Simulation summary

Q: What does HSE06@PBE give for a (100)-oriented surface of GaAlN₂ (space group No. 31) (d_slab = 9.5 Å)?
A: The calculated Eg (direct) is 3.567 eV.

Q: What does DFT-PBEsol give for a (100)-oriented surface of SiGe (space group No. 44) (hydrogen-terminated film, 7.9 Å thick)?
A: The calculated Eg (direct) is 1.111 eV.

Task: estimate the DFT-r2SCAN result for a (100)-oriented surface of GeSc₂SeTe₃ (space group No. 44) (d_slab = 5.8 Å).
Answer: calculated Eg (direct) 1.347 eV

Q: What does HSE03 give for a thin film exposing the (11-20) face of AlBN₂ (~7 Å thick ({110} of the parent cubic lattice))?
A: The calculated Eg (direct) is 3.223 eV.

Task: estimate the DFT-HSE06 result for a thin film exposing the (001) face of cuprous sulfide (≈8 Å thick, Cu → Ag substitution at the outermost Cu sites).
Answer: calculated Eg (direct) 1.629 eV

Task: estimate the HSE06@PBE result for the (0001) surface of CaMg2Bi2 (space group P-3m1) (7.6 Å film).
Answer: calculated Eg (direct) 1.311 eV

Q: What does DFT-PBE give for a thin film exposing the (110) face of indium(III) arsenide (thickness: approx. 13 Å)?
A: The calculated Eg (direct) is 0.584 eV.

Q: What does HSE06@PBE give for a (100)-oriented surface of SnSiO₄ (space group No. 31) (d_slab = 7.4 Å)?
A: The calculated Eg (direct) is 2.235 eV.

Task: estimate the LAK result for the (110) surface of zinc-blende InSb (space group F-43m) (11.5 Å film).
Answer: calculated Eg (direct) 0.936 eV
Measurements on bulk InSb (zinc blende, F-43m) find a band gap of 0.17 eV (300 K, FTIR transmittance).

Task: estimate the HSE06@PBE result for a sheet of As2Te3 (space group C2/m) (4 layers).
Answer: calculated Eg (direct) 0.800 eV
In the lab, bulk As2Te3 (C2/m) shows a band gap of 1.0 eV (298 K).

Q: What does DFT-PBE give for a (100)-oriented surface of rutile stannic oxide (space group No. 136) (d_slab = 12.0 Å)?
A: The calculated Eg (direct) is 1.377 eV.
Experiment gives bulk SnO2 (P42/mnm) a band gap of 3.6 eV (bulk).

Q: What does SCAN give for Sb2Se3 (space group Pnma)?
A: The calculated Eg (direct) is 0.942 eV.
In experiments on Sb2Se3 (Pnma), the smallest direct gap is 1.17 eV (orthorhombic, 298 K).

Task: estimate the r²SCAN+D3(BJ) result for a (100)-oriented surface of Al₃P₂As (space group No. 31) (d_slab = 9.9 Å).
Answer: calculated Eg (direct) 1.450 eV

Task: estimate the DFT-PBEsol result for the (11-20) surface of AuInTe2 (space group P3m1) (9.1 Å film).
Answer: calculated Eg (direct) 0.918 eV

Task: estimate the PBE0@PBE result for the (111) surface of Mg3P2 (space group Pn-3m) (10.4 Å film).
Answer: calculated Eg (direct) 2.752 eV
Experiment gives bulk Mg3P2 (Ia-3) a band gap of 1.6 eV (approximate value).

Task: estimate the HSE06@PBE result for the (010) surface of SnGeSi4 (space group Imm2) (12.0 Å film, hydrogen-capped).
Answer: calculated Eg (direct) 1.043 eV